Relaxed structures from a DFT study of interstitial Cl in LiNbO3 (R3c)

They can include metastable forms and reference structures, such as a clean host or a free molecule. Learned potentials proposed many of the starting structures, and made any amorphous part.

A periodic cell (ClLi16Nb16O48, charge +3), relaxed in r2SCAN with forces of up to 0.34 eV/Å left:
81
Lattice="-5.1376 -8.8986 0 -10.2753 0 0 -5.1376 -2.9662 -9.2559" pbc="T T T"
Li -17.916 -7.451 -9.252
Nb -10.107 -5.942 -8.686
Nb -17.999 -10.339 -8.616
Nb -12.754 -10.323 -8.575
Nb -15.379 -6.025 -8.493
O -9.513 -4.378 -7.775
O -14.465 -10.517 -7.697
O -9.36 -10.531 -7.654
O -17.272 -8.848 -7.691
O -12.088 -8.787 -7.666
O -9.202 -7.261 -7.667
O -11.853 -6.018 -7.699
O -11.849 -2.856 -7.749
O -6.664 -2.807 -7.668
O -14.358 -7.303 -7.566
O -6.743 -6.097 -7.583
O -14.621 -4.404 -7.631
Li -15.407 -8.899 -6.976
Li -10.173 -8.861 -6.987
Li -12.75 -4.389 -6.972
Li -7.686 -4.44 -6.907
Nb -10.292 -2.976 -6.499
Nb -12.596 -7.168 -6.383
Nb -5.015 -3.11 -6.398
Nb -7.653 -7.456 -6.209
O -11.076 -10.16 -5.382
O -8.7 -8.823 -5.372
O -16.193 -7.693 -5.386
O -13.478 -5.86 -5.352
O -11.296 -4.239 -5.384
O -6.136 -4.222 -5.356
O -8.74 -3.389 -5.375
O -15.902 -10.367 -5.339
Cl -12.704 -10.256 -5.31
O -13.481 -8.829 -5.286
O -11.069 -7.515 -5.329
O -8.31 -5.968 -5.281
O -13.761 -3.075 -5.307
Li -17.961 -10.383 -4.655
Li -10.217 -5.825 -4.658
Li -15.363 -5.952 -4.646
Li -10.209 -2.96 -3.969
Nb -15.419 -8.901 -3.877
Nb -7.667 -4.451 -3.899
Nb -12.794 -4.423 -3.906
Nb -10.164 -8.783 -3.836
O -14.659 -7.369 -3.071
O -6.656 -5.83 -3.057
O -4.21 -4.613 -3.057
O -12.012 -2.887 -3.055
O -4.073 -1.327 -3.052
O -11.818 -9.024 -2.97
O -6.782 -9.042 -3.009
O -9.474 -7.27 -2.991
O -11.795 -5.77 -3.031
O -9.391 -4.508 -3.022
O -6.987 -2.95 -2.995
O -9.339 -1.423 -2.997
Li -12.79 -7.396 -2.353
Li -5.098 -2.924 -2.435
Li -7.627 -7.367 -2.267
Li -10.228 -2.923 -1.885
Nb -5.094 -5.913 -1.658
Nb -10.222 -5.906 -1.6
Nb -7.662 -1.481 -1.636
Nb -2.506 -1.448 -1.601
O -13.491 -8.822 -0.763
O -6.096 -7.276 -0.753
O -13.691 -6.102 -0.75
O -3.482 -2.895 -0.777
O -5.985 -1.679 -0.762
O -8.331 -8.834 -0.724
O -11.212 -7.245 -0.73
O -8.546 -6.067 -0.721
O -10.9 -4.356 -0.651
O -5.771 -4.406 -0.719
O -8.66 -2.8 -0.658
O -11.152 -1.664 -0.655
Li -10.25 -8.888 -0.18
Li -15.381 -8.894 -0.134
Li -7.642 -4.412 -0.12

A periodic cell (ClLi16Nb16O48, charge +5), relaxed in r2SCAN with forces of up to 0.26 eV/Å left:
81
Lattice="-5.1376 -8.8986 0 -10.2753 0 0 -5.1376 -2.9662 -9.2559" pbc="T T T"
Nb -15.437 -6.112 -8.657
Nb -10.08 -5.888 -8.652
Nb -12.828 -10.446 -8.615
Nb -18.091 -10.343 -8.522
O -12.113 -8.87 -7.764
O -14.5 -10.602 -7.717
O -9.258 -7.277 -7.663
O -6.77 -6.197 -7.667
O -11.895 -6.011 -7.744
O -14.681 -4.501 -7.692
O -11.879 -2.883 -7.66
O -6.684 -2.908 -7.726
O -17.319 -8.877 -7.634
O -14.415 -7.388 -7.648
O -9.51 -4.403 -7.622
O -9.411 -10.561 -7.54
Li -15.451 -8.952 -7.035
Li -10.227 -8.861 -7.029
Li -7.644 -4.55 -7.014
Li -12.824 -4.453 -6.962
Nb -12.648 -7.281 -6.62
Nb -5.084 -3.261 -6.446
Nb -10.448 -2.952 -6.413
Nb -7.687 -7.432 -6.212
O -16.031 -10.352 -5.353
O -11.415 -10.4 -5.392
O -13.575 -9.21 -5.392
O -8.774 -8.802 -5.387
O -16.265 -7.691 -5.36
O -11.235 -7.687 -5.363
O -13.451 -6.07 -5.359
O -8.345 -5.834 -5.388
O -6.155 -4.361 -5.365
O -11.228 -4.326 -5.381
O -13.77 -3.248 -5.383
O -8.378 -2.795 -5.388
Cl -12.832 -10.423 -4.813
Li -15.324 -6.036 -4.682
Li -10.235 -5.898 -4.694
Li -2.644 -1.56 -4.713
Li -12.755 -7.383 -3.998
Nb -15.509 -8.954 -3.857
Nb -10.199 -8.851 -3.883
Nb -7.635 -4.585 -3.854
Nb -12.832 -4.471 -3.939
O -14.593 -7.456 -3.106
O -11.866 -5.909 -3.079
O -9.366 -4.665 -3.1
O -4.231 -4.723 -3.083
O -12.165 -2.942 -3.069
O -4.164 -1.411 -3.098
O -6.874 -9.075 -3.014
O -11.92 -8.989 -3.015
O -9.516 -7.363 -3.034
O -6.684 -5.939 -3.022
O -7.003 -3.02 -2.978
O -9.346 -1.374 -2.96
Li -10.266 -3.03 -2.415
Li -5.112 -3.026 -2.409
Li -7.691 -7.445 -2.233
Li -12.853 -7.501 -1.925
Nb -10.284 -6 -1.638
Nb -5.115 -5.962 -1.626
Nb -7.686 -1.526 -1.59
Nb -2.545 -1.517 -1.64
O -8.387 -8.898 -0.752
O -6.11 -7.35 -0.784
O -8.605 -6.172 -0.769
O -10.97 -4.421 -0.767
O -3.525 -2.931 -0.764
O -13.497 -8.89 -0.659
O -11.273 -7.284 -0.687
O -13.715 -6.18 -0.69
O -5.751 -4.454 -0.724
O -8.662 -2.889 -0.706
O -11.187 -1.73 -0.719
O -5.992 -1.682 -0.737
Li -7.65 -4.534 -0.312
Li -10.298 -0.073 -0.18
Li -10.275 -8.869 -0.119
Li -12.834 -4.521 -0.014

A periodic cell (ClLi38Nb38O114, charge +5), relaxed in r2SCAN:
191
Lattice="7.7065 10.3818 4.6279 12.8441 -1.4831 -4.6279 -5.1376 11.8649 -4.6279" pbc="T T T"
O 8.368 8.936 -7.673
O 6.155 10.511 -7.651
O 8.629 11.655 -7.647
Li 10.22 8.927 -7.047
Li 5.116 8.925 -6.911
Li 7.702 13.263 -6.878
Nb 10.006 5.981 -6.465
Nb 7.71 10.343 -6.219
Nb 2.584 10.4 -6.226
Nb 10.282 14.806 -6.186
O 12.187 3.13 -5.396
O 6.807 5.75 -5.374
O 12.157 6.177 -5.404
O 12.1 8.634 -5.393
O 1.571 9.034 -5.371
O 9.455 10.129 -5.387
O -0.912 10.182 -5.38
O 1.906 11.951 -5.354
O 4.216 13.481 -5.392
O 11.972 14.587 -5.356
O 11.831 17.927 -5.377
O 9.34 4.631 -5.337
O 4.428 7.463 -5.324
O 9.62 7.49 -5.34
O 6.707 9.013 -5.319
O 4.248 10.193 -5.334
O 12.2 11.729 -5.317
O 7.054 11.895 -5.349
O 9.289 13.437 -5.331
O 6.828 14.645 -5.348
O 9.6 16.338 -5.332
Li 0.006 11.834 -4.955
Li 2.519 7.413 -4.811
Cl 12.837 7.416 -4.826
Li 10.292 3.005 -4.659
Li 10.3 11.826 -4.693
Li 12.842 -1.419 -4.625
Li 7.612 7.376 -4.599
Li 5.197 11.821 -4.638
Li 7.715 16.319 -4.593
Li 12.8 16.295 -4.622
Nb 2.779 13.428 -4.077
Nb -0.015 8.878 -3.986
Li 12.893 10.433 -4.003
Nb 15.265 17.921 -4.04
Nb 10.286 0.014 -3.894
Nb 12.959 4.342 -3.879
Nb 7.717 4.481 -3.904
Nb 5.108 8.89 -3.892
Nb 10.106 8.855 -3.868
Nb 7.716 13.317 -3.904
Nb 12.855 13.343 -3.914
Nb -2.577 13.356 -3.928
Nb 10.273 17.813 -3.909
O 8.727 3.12 -3.054
O 11.198 4.307 -3.084
O 0.982 7.517 -3.087
O -1.694 8.737 -3.08
O 11.055 10.377 -3.088
O 0.719 10.451 -3.104
O 8.701 11.937 -3.052
O 13.819 11.902 -3.055
O 11.171 13.127 -3.068
O 0.934 13.356 -3.106
O 11.281 16.436 -3.053
O 8.615 -0.171 -3.024
O 5.823 1.555 -3.02
O 10.991 1.554 -3.049
O 13.829 2.985 -3.004
O 3.569 3.065 -3.044
O 6.047 4.264 -3.041
O 3.313 5.896 -3.05
O 13.54 5.919 -2.981
O 8.363 6.051 -3.047
O 6.096 7.534 -3.021
O 11.179 7.566 -2.968
O 3.409 8.718 -2.979
O 8.507 8.794 -2.986
O 13.746 8.873 -3.005
O 5.764 10.431 -3.016
O 16.183 10.485 -3.007
O -1.554 11.948 -3.025
O 3.531 12.025 -3.046
O 6.02 13.141 -3.028
O 16.284 13.187 -3.036
O -1.871 14.864 -3.025
O 3.279 14.922 -3.049
O 8.384 14.858 -3.021
O 13.508 14.858 -3.027
O 6.133 16.435 -3.038
O 16.292 16.429 -3.045
O 0.988 16.481 -3.034
O 3.451 17.617 -3.038
O 8.606 17.606 -3.034
O 13.704 17.626 -3.038
O 10.958 19.345 -3.03
Li 7.719 1.513 -2.404
Li 0.003 5.876 -2.42
Li 2.618 10.415 -2.413
Li 10.293 14.821 -2.388
Li 5.226 5.866 -2.308
Li 15.405 5.906 -2.295
Li 10.24 5.956 -2.305
Li 5.163 14.849 -2.286
Li 15.305 14.791 -2.295
Li 0.009 14.987 -2.326
Li 7.699 19.277 -2.333
Li 7.623 10.424 -2.24
Nb 0.181 12.081 -2.011
Li 12.883 10.356 -1.904
Nb 2.657 7.165 -1.849
Nb 10.365 3.06 -1.677
Nb 17.883 7.445 -1.656
Nb 10.303 11.766 -1.668
Nb 0.006 2.991 -1.605
Nb 5.151 2.976 -1.592
Nb 12.838 7.414 -1.586
Nb 5.104 11.891 -1.607
Nb 15.421 11.901 -1.558
Nb 2.566 16.333 -1.597
Nb 7.714 16.289 -1.613
Nb 12.817 16.319 -1.591
Nb 5.096 20.754 -1.602
Nb 7.663 7.411 -1.55
O 9.609 4.526 -0.752
O 1.404 8.933 -0.778
O 4.011 10.494 -0.773
O 9.578 13.343 -0.754
O 1.881 0.057 -0.711
O 4.156 1.612 -0.718
O 1.674 2.791 -0.703
O 6.845 2.826 -0.748
O 4.449 4.525 -0.742
O 1.541 6.075 -0.728
O 6.66 6.055 -0.716
O 11.854 6.074 -0.708
O 9.344 7.243 -0.706
O 14.514 7.237 -0.725
O 4.148 7.275 -0.706
O 6.985 8.967 -0.701
O 12.187 8.956 -0.68
O 17.294 8.975 -0.722
O 9.272 10.496 -0.731
O 14.431 10.545 -0.674
O 19.553 10.55 -0.724
O 1.592 11.654 -0.709
O 6.762 11.674 -0.723
O 11.942 11.66 -0.717
O 17.087 11.714 -0.697
O 4.444 13.418 -0.7
O 14.74 13.447 -0.728
O 1.562 14.948 -0.747
O 11.846 14.924 -0.742
O 6.69 14.966 -0.706
O 9.386 16.109 -0.727
O 4.232 16.159 -0.699
O 1.849 17.865 -0.728
O 7.034 17.855 -0.745
O 4.11 19.393 -0.717
O 1.637 20.63 -0.747
Li 5.145 17.828 -0.146
Li 2.633 4.405 0.017
Li 7.695 4.502 0.014
Li 5.087 8.908 -0.037
Li 10.272 8.885 0.023
Li 15.4 8.916 0.028
Li 7.64 13.324 -0.001
Li 12.872 13.336 0.014
Li 2.574 13.43 -0.008
Nb 10.234 14.646 0.582
Nb 5.094 5.944 0.723
Nb 10.273 5.932 0.724
Nb 7.676 10.385 0.725
Nb 2.624 10.527 0.745
Nb 5.122 14.861 0.729
Nb 12.829 10.381 0.782
O 3.416 5.713 1.589
O 5.771 7.499 1.573
O 10.936 7.481 1.589
O 3.494 9.036 1.561
O 8.673 9.032 1.601
O 13.835 9.027 1.62
O 5.994 10.23 1.583
O 11.152 10.216 1.621
O 8.359 11.946 1.596
O 6.126 13.521 1.612
O 8.617 14.647 1.57
O 5.826 16.416 1.644
Li 7.673 7.409 2.244
Li 10.255 11.847 2.334
Li 5.196 11.906 2.383

A periodic cell (ClLi16Nb16O48, charge +2, atomic moments summing to 0.9 μB), relaxed in r2SCAN with forces of up to 0.38 eV/Å left:
81
Lattice="-5.1376 -8.8986 0 -10.2753 0 0 -5.1376 -2.9662 -9.2559" pbc="T T T"
Nb -10.123 -5.952 -8.68
Nb -12.83 -10.434 -8.564
Nb -15.452 -6.022 -8.643
Nb -17.993 -10.42 -8.496
O -12.114 -8.821 -7.791
O -11.923 -6.013 -7.771
O -14.491 -10.607 -7.662
O -17.279 -8.877 -7.665
O -14.415 -7.349 -7.726
O -9.278 -7.32 -7.678
O -6.795 -6.159 -7.68
O -14.68 -4.476 -7.7
O -9.577 -4.43 -7.73
O -11.828 -2.893 -7.67
O -6.687 -2.885 -7.665
O -9.38 -10.61 -7.63
Li -10.22 -8.956 -6.96
Li -15.408 -8.936 -6.953
Li -12.79 -4.411 -6.982
Li -7.726 -4.507 -6.924
Nb -12.719 -7.243 -6.593
Nb -5.08 -3.203 -6.345
Nb -10.295 -3.039 -6.264
Nb -7.692 -7.468 -6.227
Cl -12.691 -10.077 -5.356
O -8.731 -8.829 -5.371
O -13.861 -8.747 -5.421
O -16.281 -7.663 -5.356
O -11.261 -7.683 -5.371
O -13.5 -6.005 -5.363
O -11.297 -4.408 -5.389
O -6.13 -4.418 -5.376
O -8.656 -3.406 -5.405
O -13.725 -3.232 -5.366
O -10.881 -10.465 -5.301
O -16.045 -10.388 -5.33
O -8.383 -5.978 -5.334
Li -10.255 -5.966 -4.676
Li -12.876 -1.549 -4.682
Li -15.394 -6.011 -4.633
Li -12.845 -7.465 -4.002
Nb -15.462 -8.966 -3.895
Nb -10.221 -8.907 -3.884
Nb -12.813 -4.475 -3.922
Nb -7.704 -4.492 -3.911
O -14.621 -7.433 -3.073
O -11.892 -5.942 -3.073
O -6.684 -5.874 -3.059
O -4.221 -4.694 -3.071
O -6.859 -9.096 -3.032
O -11.905 -8.946 -2.969
O -9.537 -7.379 -3.047
O -9.39 -4.683 -3.046
O -12.135 -2.956 -3.043
O -7.017 -2.984 -3.022
O -9.321 -1.364 -2.99
O -4.135 -1.41 -3.042
Li -10.235 -3.015 -2.367
Li -5.137 -3.026 -2.411
Li -7.677 -7.411 -2.3
Li -12.835 -7.46 -1.902
Nb -7.679 -1.517 -1.651
Nb -10.267 -5.995 -1.631
Nb -5.127 -5.985 -1.64
Nb -2.548 -1.488 -1.629
O -6.13 -7.355 -0.774
O -10.964 -4.422 -0.766
O -5.788 -4.446 -0.759
O -8.685 -2.865 -0.759
O -3.504 -2.931 -0.765
O -5.992 -1.708 -0.794
O -13.483 -8.889 -0.691
O -8.388 -8.896 -0.71
O -11.256 -7.307 -0.697
O -13.74 -6.184 -0.701
O -8.606 -6.176 -0.746
O -11.164 -1.679 -0.727
Li -7.684 -4.497 -0.273
Li -15.38 -8.924 -0.093
Li -12.82 -4.564 -0.007
Li -5.16 -0.034 -0.015

A periodic cell (ClLi16Nb16O48, charge +2, atomic moments summing to 0.9 μB), relaxed in r2SCAN with forces of up to 0.30 eV/Å left:
81
Lattice="-5.1376 -8.8986 0 -10.2753 0 0 -5.1376 -2.9662 -9.2559" pbc="T T T"
Li -17.905 -7.439 -9.251
Nb -10.128 -5.94 -8.659
Nb -17.981 -10.334 -8.601
Nb -12.745 -10.333 -8.563
Nb -15.388 -5.967 -8.505
O -9.511 -4.388 -7.76
O -9.34 -10.554 -7.667
O -14.464 -10.523 -7.707
O -17.26 -8.84 -7.68
O -12.08 -8.758 -7.736
O -9.23 -7.282 -7.668
O -11.866 -6.023 -7.677
O -14.629 -4.394 -7.657
O -11.829 -2.857 -7.749
O -6.652 -2.806 -7.651
O -14.361 -7.284 -7.635
O -6.766 -6.095 -7.621
Li -12.758 -4.384 -6.968
Li -15.369 -8.871 -6.947
Li -10.179 -8.902 -6.947
Li -7.677 -4.432 -6.911
Nb -10.276 -2.96 -6.469
Nb -12.669 -7.2 -6.384
Nb -5.024 -3.091 -6.319
Nb -7.669 -7.43 -6.214
O -8.672 -8.798 -5.359
O -13.857 -8.737 -5.441
O -16.243 -7.64 -5.354
O -13.482 -5.855 -5.358
O -11.247 -4.27 -5.371
O -6.107 -4.319 -5.372
O -8.704 -3.338 -5.381
O -15.979 -10.396 -5.324
O -10.834 -10.374 -5.286
Cl -12.663 -10.023 -5.337
O -11.141 -7.614 -5.337
O -8.349 -5.934 -5.307
O -13.692 -3.121 -5.336
Li -17.944 -10.376 -4.663
Li -10.227 -5.885 -4.655
Li -15.367 -5.952 -4.63
Li -10.188 -2.95 -3.961
Nb -15.41 -8.887 -3.885
Nb -12.772 -4.429 -3.91
Nb -7.656 -4.422 -3.922
Nb -10.173 -8.838 -3.846
O -11.786 -5.797 -3.051
O -6.658 -5.807 -3.054
O -4.188 -4.618 -3.053
O -6.802 -9.053 -3.026
O -14.666 -7.366 -3.049
O -9.485 -7.29 -3.029
O -9.374 -4.509 -3.034
O -11.998 -2.906 -3.039
O -6.978 -2.931 -3.011
O -9.343 -1.407 -3
O -4.063 -1.357 -3.03
O -11.803 -9 -2.924
Li -5.094 -2.941 -2.406
Li -12.785 -7.392 -2.321
Li -7.635 -7.369 -2.296
Li -10.221 -2.929 -1.889
Nb -10.213 -5.906 -1.612
Nb -5.099 -5.908 -1.645
Nb -7.66 -1.474 -1.637
Nb -2.507 -1.445 -1.605
O -13.487 -8.821 -0.76
O -6.089 -7.286 -0.752
O -3.484 -2.88 -0.759
O -8.329 -8.837 -0.714
O -11.208 -7.241 -0.734
O -13.693 -6.095 -0.741
O -8.541 -6.089 -0.741
O -10.892 -4.357 -0.68
O -5.779 -4.39 -0.735
O -8.655 -2.806 -0.685
O -11.135 -1.651 -0.671
O -5.99 -1.676 -0.746
Li -10.249 -8.883 -0.16
Li -15.355 -8.884 -0.07
Li -7.66 -4.424 -0.104

A periodic cell (ClLi16Nb16O48, charge +4, atomic moments summing to 0.9 μB), relaxed in r2SCAN with forces of up to 0.48 eV/Å left:
81
Lattice="-5.1376 -8.8986 0 -10.2753 0 0 -5.1376 -2.9662 -9.2559" pbc="T T T"
Nb -10.104 -5.94 -8.697
Nb -12.829 -10.431 -8.59
Nb -15.449 -6.098 -8.64
Nb -18.041 -10.414 -8.496
O -11.912 -6.005 -7.783
O -17.3 -8.878 -7.676
O -12.109 -8.861 -7.729
O -14.405 -7.372 -7.667
O -9.252 -7.296 -7.68
O -14.654 -4.502 -7.693
O -9.583 -4.415 -7.738
O -11.838 -2.875 -7.678
O -6.693 -2.885 -7.675
O -14.464 -10.596 -7.64
O -9.405 -10.579 -7.563
O -6.774 -6.161 -7.645
Li -15.449 -8.969 -7.024
Li -10.21 -8.89 -7.028
Li -12.769 -4.413 -6.995
Li -7.734 -4.504 -6.932
Nb -12.636 -7.235 -6.603
Nb -5.073 -3.271 -6.448
Nb -10.327 -3.019 -6.307
Nb -7.674 -7.475 -6.24
O -11.273 -10.273 -5.387
O -8.763 -8.844 -5.398
O -16.239 -7.71 -5.386
O -11.195 -7.613 -5.359
O -13.488 -6.064 -5.352
O -11.322 -4.37 -5.411
O -6.135 -4.36 -5.362
O -8.645 -3.406 -5.42
O -13.784 -3.214 -5.356
O -15.986 -10.359 -5.344
O -13.524 -8.968 -5.342
O -8.356 -5.978 -5.326
Cl -12.744 -10.266 -4.894
Li -15.373 -6.013 -4.655
Li -10.258 -5.892 -4.687
Li -12.912 -1.574 -4.695
Li -12.78 -7.374 -3.983
Nb -15.514 -8.947 -3.877
Nb -10.15 -8.819 -3.877
Nb -12.831 -4.459 -3.933
Nb -7.706 -4.544 -3.895
O -14.601 -7.45 -3.102
O -11.874 -5.907 -3.069
O -6.673 -5.9 -3.061
O -4.231 -4.705 -3.075
O -7.028 -2.957 -3.078
O -12.151 -2.935 -3.066
O -4.145 -1.391 -3.089
O -6.863 -9.068 -3.006
O -11.89 -8.951 -3.011
O -9.485 -7.346 -3.009
O -9.389 -4.675 -3.039
O -9.307 -1.37 -3.024
Li -5.139 -3.01 -2.454
Li -10.249 -3.007 -2.401
Li -7.658 -7.399 -2.24
Li -12.85 -7.479 -1.904
Nb -10.287 -5.996 -1.617
Nb -5.122 -5.973 -1.645
Nb -7.694 -1.526 -1.619
Nb -2.549 -1.507 -1.618
O -6.134 -7.347 -0.783
O -5.79 -4.454 -0.751
O -3.509 -2.952 -0.785
O -5.993 -1.713 -0.812
O -13.501 -8.896 -0.682
O -8.394 -8.906 -0.716
O -11.27 -7.309 -0.699
O -13.744 -6.204 -0.699
O -8.617 -6.163 -0.726
O -10.984 -4.424 -0.741
O -8.682 -2.882 -0.742
O -11.175 -1.707 -0.718
Li -7.674 -4.512 -0.283
Li -15.425 -8.94 -0.181
Li -12.847 -4.58 -0.022
Li -5.169 -0.029 -0.041

A periodic cell (ClLi16Nb16O48, charge +5), relaxed in HSE06 with forces of up to 0.15 eV/Å left:
81
Lattice="-5.1376 -8.8986 0 -10.2753 0 0 -5.1376 -2.9662 -9.2559" pbc="T T T"
Nb -12.827 -10.445 -8.602
Nb -15.436 -6.13 -8.65
Nb -10.072 -5.881 -8.641
Nb -18.105 -10.335 -8.526
O -12.163 -8.88 -7.752
O -14.464 -10.631 -7.717
O -9.249 -7.222 -7.663
O -6.726 -6.24 -7.666
O -11.865 -6.054 -7.728
O -14.732 -4.514 -7.679
O -6.675 -2.859 -7.723
O -17.377 -8.899 -7.631
O -14.398 -7.341 -7.649
O -9.56 -4.416 -7.622
O -11.871 -2.833 -7.648
O -9.375 -10.6 -7.543
Li -15.461 -8.941 -7.072
Li -10.216 -8.863 -7.052
Li -7.648 -4.561 -7.052
Li -12.825 -4.451 -6.998
Nb -12.629 -7.283 -6.618
Nb -5.09 -3.282 -6.453
Nb -10.47 -2.93 -6.424
Nb -7.69 -7.439 -6.2
O -15.994 -10.366 -5.36
O -11.433 -10.408 -5.384
O -13.564 -9.227 -5.371
O -8.791 -8.748 -5.381
O -16.316 -7.729 -5.354
O -11.264 -7.705 -5.369
O -13.414 -6.098 -5.369
O -8.289 -5.858 -5.382
O -11.233 -4.264 -5.384
O -6.161 -4.318 -5.37
O -13.82 -3.283 -5.384
O -8.376 -2.773 -5.379
Cl -12.833 -10.433 -4.811
Li -15.315 -6.059 -4.706
Li -10.222 -5.866 -4.717
Li -2.675 -1.558 -4.721
Li -12.744 -7.37 -4.01
Nb -10.213 -8.834 -3.871
Nb -12.836 -4.471 -3.933
Nb -15.503 -8.978 -3.848
Nb -7.616 -4.585 -3.845
O -14.636 -7.485 -3.118
O -11.849 -5.854 -3.086
O -4.187 -4.76 -3.074
O -9.313 -4.693 -3.101
O -12.225 -2.965 -3.06
O -4.164 -1.349 -3.098
O -6.832 -9.114 -2.997
O -11.883 -8.997 -2.991
O -9.557 -7.374 -3.019
O -6.666 -5.897 -3.011
O -7.033 -3.057 -2.947
O -9.354 -1.341 -2.935
Li -10.264 -3.038 -2.435
Li -5.107 -3.018 -2.429
Li -7.685 -7.446 -2.252
Li -12.844 -7.511 -1.928
Nb -10.272 -6.003 -1.632
Nb -5.121 -5.963 -1.619
Nb -7.686 -1.528 -1.563
Nb -2.539 -1.507 -1.63
O -6.117 -7.301 -0.776
O -8.638 -6.196 -0.763
O -10.91 -4.429 -0.759
O -3.549 -2.871 -0.752
O -13.452 -8.906 -0.651
O -8.337 -8.908 -0.746
O -11.273 -7.23 -0.69
O -13.747 -6.219 -0.684
O -5.705 -4.482 -0.723
O -8.673 -2.835 -0.692
O -11.234 -1.762 -0.712
O -6.035 -1.714 -0.72
Li -7.646 -4.526 -0.344
Li -10.274 -8.865 -0.164
Li -10.301 -0.076 -0.215
Li -12.831 -4.517 -0.044

A periodic cell (ClLi16Nb16O48, charge +5), relaxed in DD-RSH-CAM:
81
Lattice="-5.1376 -8.8986 0 -10.2753 0 0 -5.1376 -2.9662 -9.2559" pbc="T T T"
Nb -12.827 -10.445 -8.601
Nb -15.435 -6.134 -8.645
Nb -10.075 -5.877 -8.636
Nb -18.109 -10.336 -8.528
O -14.453 -10.643 -7.719
O -12.183 -8.884 -7.745
O -9.244 -7.204 -7.665
O -6.715 -6.257 -7.667
O -11.855 -6.072 -7.713
O -14.754 -4.514 -7.672
O -6.67 -2.842 -7.722
O -17.399 -8.904 -7.633
O -14.392 -7.322 -7.648
O -9.578 -4.418 -7.623
O -11.865 -2.815 -7.642
O -9.362 -10.614 -7.546
Li -15.47 -8.933 -7.089
Li -10.206 -8.864 -7.063
Li -7.653 -4.57 -7.065
Li -12.824 -4.447 -7.012
Nb -12.625 -7.288 -6.614
Nb -5.096 -3.287 -6.457
Nb -10.473 -2.921 -6.43
Nb -7.691 -7.441 -6.197
O -15.979 -10.367 -5.363
O -11.455 -10.408 -5.378
O -13.553 -9.249 -5.357
O -8.803 -8.725 -5.38
O -16.336 -7.747 -5.35
O -11.276 -7.715 -5.367
O -13.401 -6.112 -5.367
O -8.267 -5.865 -5.378
O -6.167 -4.303 -5.373
O -11.236 -4.237 -5.387
O -13.838 -3.3 -5.388
O -8.365 -2.753 -5.372
Cl -12.832 -10.436 -4.815
Li -15.304 -6.082 -4.709
Li -10.212 -5.837 -4.719
Li -2.701 -1.558 -4.72
Li -12.733 -7.356 -4.006
Nb -10.217 -8.821 -3.864
Nb -12.839 -4.47 -3.94
Nb -15.504 -8.99 -3.842
Nb -7.602 -4.588 -3.841
O -14.652 -7.498 -3.131
O -11.836 -5.828 -3.094
O -4.17 -4.777 -3.07
O -9.289 -4.704 -3.104
O -12.252 -2.969 -3.058
O -4.164 -1.323 -3.1
O -6.819 -9.13 -2.987
O -11.873 -8.995 -2.987
O -9.57 -7.371 -3.011
O -6.655 -5.885 -3.004
O -7.041 -3.069 -2.936
O -9.356 -1.336 -2.927
Li -10.261 -3.042 -2.444
Li -5.108 -3.012 -2.435
Li -7.681 -7.446 -2.251
Li -12.84 -7.523 -1.921
Nb -10.266 -6.003 -1.634
Nb -5.123 -5.963 -1.619
Nb -7.688 -1.532 -1.559
Nb -2.539 -1.505 -1.627
O -6.121 -7.285 -0.774
O -8.646 -6.206 -0.761
O -10.884 -4.428 -0.754
O -13.433 -8.91 -0.651
O -8.318 -8.908 -0.744
O -11.276 -7.211 -0.698
O -13.754 -6.243 -0.686
O -5.688 -4.492 -0.722
O -8.677 -2.816 -0.682
O -3.566 -2.846 -0.744
O -11.249 -1.776 -0.71
O -6.052 -1.728 -0.712
Li -7.643 -4.525 -0.36
Li -10.275 -8.86 -0.184
Li -10.305 -0.08 -0.236
Li -12.833 -4.517 -0.053
